DFT results

2H-tin(IV) sulfide, -1.2% strain applied along the [1-100] axis by PBE+D3(BJ) (remark: without LO-TO splitting) => highest Γ-point phonon frequency 337 cm^-1; vs measured: unstrained SnS2 (P-3m1): highest zone-centre phonon 339 cm⁻¹ (single crystal, room-temperature far-infrared reflectivity)
PtAg5 (P-3m1, trigonal) by EAM (force field) (remark: without LO-TO splitting) => highest Γ-point phonon frequency 178 cm^-1
GeOSe (P2_13, cubic), constrained to the ZrOSe lattice by SevenNet-l3i5 (machine-learned potential) (remark: without LO-TO splitting) => highest Γ-point phonon frequency 245 cm^-1
SnSiO4 (Cmmm, orthorhombic) by PBE (remark: without LO-TO splitting) => highest Γ-point phonon frequency 802 cm^-1
cubic potassium silicofluoride, +0.8% strain applied along the [001] axis by PBE (remark: without LO-TO splitting) => highest Γ-point phonon frequency 698 cm^-1; vs measured: unstrained K2SiF6 (Fm-3m): highest zone-centre phonon 740 cm⁻¹ (powder, infrared absorption in Nujol mull)
CdZnSeTe (P3m1, trigonal), (0001)-plane biaxial strain: -0.5% by Stillinger-Weber (force field) (remark: without LO-TO splitting) => highest Γ-point phonon frequency 304 cm^-1
rhombohedral BaTiO3 (R3m), +2% uniaxial strain along [0001] by PBE (remark: without LO-TO splitting) => highest Γ-point phonon frequency 562 cm^-1; vs measured: unstrained BaTiO3 (R3m): highest zone-centre phonon 522 cm⁻¹ (single crystal, Raman scattering)
W3MoS7Se (P3m1, trigonal), (0001)-plane biaxial strain: -1% by PBE+D3(BJ) (remark: without LO-TO splitting) => highest Γ-point phonon frequency 469 cm^-1
cubic Cs2NaFeF6 by BLYP (remark: without LO-TO splitting) => highest Γ-point phonon frequency 457 cm^-1
BaCd2CSe (P3m1) by PBE (remark: without LO-TO splitting) => highest Γ-point phonon frequency 390 cm^-1
CuAu-ordered Ga2SbAs (P-4m2), -1.6% biaxial strain in the (100) plane by PBEsol (remark: without LO-TO splitting) => highest Γ-point phonon frequency 253 cm^-1
InGaPSb (Pmm2, orthorhombic), (001)-plane biaxial strain: -2.4% by PBE (remark: without LO-TO splitting) => highest Γ-point phonon frequency 300 cm^-1
Ge3Sb4 (P31c) by MACE-MPA-0 (machine-learned potential) (remark: without LO-TO splitting) => highest Γ-point phonon frequency 196 cm^-1
Cs2RbI3 (I4/mmm) by PBE (remark: without LO-TO splitting) => highest Γ-point phonon frequency 65 cm^-1
TiGe2O6 (C2, monoclinic) by MACE-MPA-0 (machine-learned potential) (remark: without LO-TO splitting) => highest Γ-point phonon frequency 862 cm^-1
YScSi2O7 (C2, monoclinic) by MACE-MPA-0 (machine-learned potential) (remark: without LO-TO splitting) => highest Γ-point phonon frequency 1014 cm^-1